Simulation summary

intermetallic Ta3Au (P4/mmm) was studied in GGA-PBEsol, where its ρ_0λ within the basal plane equals 9.563 10⁻¹⁶ Ω m² and its out-of-plane (c-axis) ρλ product equals 8.996 10⁻¹⁶ Ω m². intermetallic Mg6NiPtPd4 (I4/mmm) (ε = +1.6% along [001], all other strain components zero) was studied in r2SCAN meta-GGA, where its density of states within about 0.4 eV of the Fermi energy equals 0.292 states/eV per atom, its strain energy per atom equals 1.614 meV per atom and its σ_uniaxial (tensile > 0) equals 2.089 GPa. Within r2SCAN meta-GGA, B-V2O5 (C2/c) (+4.5% biaxial strain parallel to (010)) is found to have a mean atomic volume of 10.8 Å^3/atom. In the lab, unstrained V2O5 (Pmmn) shows a volume of 12.80 Å³/atom (292 K, diffraction). Within r2SCAN meta-GGA, CsSbI6 (R-3m) is found to have a formation enthalpy of -0.74 eV per atom. Na2InAlSeS3 (P1) was studied in GGA-PBEsol, where its hole effective mass (harmonic mean over directions) equals 0.689 mₑ, its shear modulus (VRH average) equals 9.99 GPa, its modulus of elasticity (Hill average) equals 26.98 GPa, its isotropic Poisson ratio (VRH) equals 0.350 and its longitudinal wave velocity of the polycrystalline aggregate equals 3.791 km s⁻¹. K2InBiI4Br2 (P1) was studied in HSE06 hybrid DFT, where its calculated band gap E_g equals 1.95 eV. intermetallic V6CuNi (Pm-3) was studied in PET-OMat-S (machine-learned potential), where its longitudinal wave velocity of the polycrystalline aggregate equals 6.366 km s⁻¹, its aggregate shear-wave velocity V_S equals 3.408 km s⁻¹ and its Debye temperature from elastic wave velocities equals 484.0 K. Within GGA-PBEsol, magnesium iridium silicide (Mg2IrSi2) (P4/mbm) is found to have a lowest zone-center optical phonon frequency (negative if imaginary) of 54.49 cm^-1. Ga4AlSb3As2 (Imm2) was studied in GGA-PBEsol, where its lowest zone-center optical phonon frequency (negative if imaginary) equals 47.55 cm^-1. rhombohedral LaFeO3 was studied in DFT-LDA, where its density of states within about 0.2 eV of the Fermi energy equals 0.625 states/eV per atom, its spin polarisation of the electronic states near the Fermi level equals -69.54 % and its largest local spin magnetic moment μ_spin equals 2.153 μB. In the lab, LaFeO3 (Pnma) shows an ordered moment of 4.6 μB (for Fe). Ag2O3 (Fdd2) was studied in r²SCAN+D4 (remark: doubtful: it includes the strain energy of another functional's geometry), where its formation enthalpy equals -0.08 eV per atom. When Ag2O3 (Fdd2) is measured, the formation enthalpy is 33.9 kJ/mol (298 K). nickel tungsten oxide (NiWO4) (P2/c) (+1% biaxial strain parallel to (001)) was studied in r2SCAN meta-GGA (remark: not the ground state), where its largest local spin magnetic moment μ_spin equals 1.683 μB, its strain energy per atom equals 1.907 meV per atom and its average in-plane normal stress (+ tensile, − compressive) equals 2.848 GPa. Experimentally, unstrained NiWO4 (P2/c) has an ordered moment of 2.25 μB (single crystal, for Ni, single-crystal neutron diffraction).